We ran DFT-r2SCAN on tetragonal TbTiVN4 (space group P4122) (remark: 4f moments left out) and found that its net spin moment is 0.0 Bohr magnetons per atom.

We ran DFT-PBEsol on LuMnCoSi2 (space group P4/nmm) and found that its volume per atom is 14 Å^3/atom.

We ran DFT-r2SCAN on monoclinic Nb3Pd4C3 (space group P21/m) and found that its net spin moment is 0.0 Bohr magnetons per atom.

We ran DFT-r2SCAN on monoclinic KBa5Hf4RuTcO18 (space group P2/m) and found that its enthalpy of formation is -3.1 eV/atom.

When rhombohedral Mg2Ge2Te3 (space group R-3m) is calculated with optB86b-vdW, the enthalpy of formation is -0.5 eV/atom.

We ran PBEsol+DMFT at 600 K with a fixed double counting, paramagnetic on tetragonal LaCoC (space group P42/mmc) (double counting: fixed, bands: pbesol, kelvin: 600) and found that its paramagnetic DMFT band gap is 0.0 eV, its DMFT mass enhancement is 2.50, its DMFT Sommerfeld coefficient per mole of formula units is 23.0 mJ/(mol K²), its maximum persistent local magnetic moment along one axis in the paramagnetic state (DMFT) is 0.80 Bohr magnetons and its largest DMFT instantaneous on-site magnetic moment (z component) is 1.57 Bohr magnetons.

When hexagonal Ba2HfIrO6 (space group P63/mmc) is calculated with DFT-r2SCAN, the volume per atom is 14 Å^3/atom.

We ran r2SCAN+U on hexagonal CuMnSc2O5 (space group P-6m2) (remark: the magnetic order is undecided) and found that its net spin moment is 0.0 Bohr magnetons per atom.

We ran the RPA on formation and cohesion (on r2SCAN's orbitals) on monoclinic AlAsS3 (space group C2/m) and found that its E_coh (RPA) is 3.58 eV/atom and its ΔE_f^RPA is -0.73 eV/atom.

When trigonal K3NiPt5 (space group P-3m1) is calculated with DFT-r2SCAN, the enthalpy of formation is -0.2 eV/atom.

When tetragonal PrCo2As2 (space group I4/mmm) is calculated with DFT-r2SCAN, the shear modulus is 64 GPa and the Young modulus is 161 GPa.

We ran r2SCAN+U on the (100) facet of tetragonal Cs3MnCl5 (space group I4/mcm) and found that its ionisation energy is 5.8 eV.

When AgNbF6 (space group Fm-3m) is calculated with DFT-r2SCAN, the incompressibility is 31 GPa.

When tetragonal HfV2C (space group P4/nmm) is calculated with DFT-r2SCAN, the net spin moment is 0.0 Bohr magnetons per atom.

When orthorhombic Fe4S3 (space group Cmcm) is calculated with r2SCAN+rVV10, the net spin moment is 0.0 Bohr magnetons per atom.

We ran DFT-r2SCAN on NiGe4 (space group Pmm2) and found that its computed band gap E_g is 0.0 eV.

When triclinic V7O13 (space group P-1) is calculated with DFT-r2SCAN, the crystal density is 4.72 g/cm³, the energy relative to competing phases is 1 meV atom⁻¹, the cohesive energy is 6.14 eV/atom and the DOS at E_F is 0.26 per eV per atom.

When cubic Pt4Ga7 (space group Fd-3m) is calculated with DFT-r2SCAN, the shear modulus is 15 GPa and the Young modulus is 44 GPa.

When rhombohedral La2Pd3Ge (space group R-3m) is calculated with DFT-r2SCAN, the incompressibility is 108 GPa.

When the (021) facet of orthorhombic Ca3LaNi2Co2N4 (space group Cmm2) is calculated with DFT-r2SCAN, the surface energy is 1.3 J m-2.

When triclinic TiW2O6 (space group P-1) is calculated with r2SCAN+U, the largest atom-resolved magnetic moment is 0.91 Bohr magnetons, the spontaneous magnetization is 0.00 T and the energy advantage of parallel spin alignment over the best alternative arrangement is -26 meV per magnetic atom.

When HfNbMn4 (space group P63mc) is calculated with DFT-r2SCAN, the shear modulus is 98 GPa and the Young modulus is 216 GPa.

When monoclinic Ti4Ta2C5 (space group C2/m) is calculated with DFT-r2SCAN, the shear modulus is 171 GPa and the Young modulus is 411 GPa.

When rhombohedral Ti2CoNi3ZnGa (space group R3m) is calculated with DFT-r2SCAN, the shear modulus is 64 GPa and the Young modulus is 172 GPa.

When NaV3S6 (space group P-1) is calculated with DFT-r2SCAN, the largest atom-resolved magnetic moment is 1.27 Bohr magnetons, the spontaneous magnetization is 0.00 T and the magnitude of the spin polarisation P at the Fermi energy is 0.00 %.

We ran DFT-r2SCAN on orthorhombic MoNiIrSi2 (space group Pmc21) and found that its crystal density is 9.76 g/cm³, its energy relative to competing phases is 185 meV atom⁻¹, its cohesive energy is 5.76 eV/atom and its DOS at E_F is 0.67 per eV per atom.

We ran r2SCAN+rVV10 on tetragonal Mn2HfSe4 (space group P4122) and found that its volume per atom is 24 Å^3/atom.

Experiment gives Y2C (R-3m) a volume of 22.71 Å³/atom (diffraction). We ran DFT-r2SCAN on Y2C (space group P-3m1) and found that its volume per atom is 23 Å^3/atom.

When In2Mo3N6 (space group P63/mcm) (no spin) is calculated with DFT-r2SCAN, the enthalpy of formation is -0.3 eV/atom.

When Cr2Bi3 (space group Immm) is calculated with r2SCAN+rVV10, the enthalpy of formation is 0.2 eV/atom.

When BaY3Si2 (space group P-1) is calculated with DFT-r2SCAN, the enthalpy of formation is -0.6 eV/atom.

When A15 Nb3Te is calculated with DFT-r2SCAN, the net spin moment is 0.0 Bohr magnetons per atom.